Benchmark for C7H9BrClNO4 (P-1)

Volume
- calculated, r²SCAN+rVV10: 10.56 Å³/atom
- experiment: 11.36 Å³/atom (298 K, diffraction)